At the PET-OMAD-S (machine-learned potential) level, cubic caesium silver indium chloride shows a cell volume per atom of 28 Å³ per atom. Experiment gives it a volume of 28.68 Å³/atom (213 K, diffraction). At the PBEsol level, hafnium titanate (HfTiO$_4$) (C2/m, monoclinic) shows a cell volume per atom of 13 Å³ per atom. According to r2SCAN+SOC, Al$_6$ThLu (P$\bar{6}$m2, hexagonal) has a cell volume per atom of 20 Å³ per atom. At the PBEsol+D3(BJ) level, zinc-blende gallium monophosphide shows a cell volume per atom of 20 Å³ per atom. As measured, it has a volume of 20.24 Å³/atom (diffraction). According to PBE, Al$_2$Ni$_3$Sb$_2$ (Cm, monoclinic) has a cell volume per atom of 16 Å³ per atom. According to LDA, B2 ruthenium monosilicide has a cell volume per atom of 12 Å³ per atom. At the PBE+D3(BJ) level, BiSbTe$_3$ (R3m, rhombohedral) shows a cell volume per atom of 32 Å³ per atom. According to SevenNet-0 (machine-learned potential), IrNiSi2 (Pmm2) has a cell volume per atom of 13 Å³ per atom. According to PBEsol, Sc3InGa2N6 (C2/m) has a cell volume per atom of 11 Å³ per atom. At the PET-OMat-S (machine-learned potential) level, InGaAsSb (P3m1, trigonal) shows a cell volume per atom of 30 Å³ per atom. According to r2SCAN+D3(BJ)-ATM, InScY$_2$N$_4$ (C2/m, monoclinic) has a cell volume per atom of 13 Å³ per atom. At the LDA level, defect chalcopyrite CdGa2Se4 (I-4) shows a cell volume per atom of 25 Å³ per atom. Experiment gives it a volume of 25.28 Å³/atom (diffraction).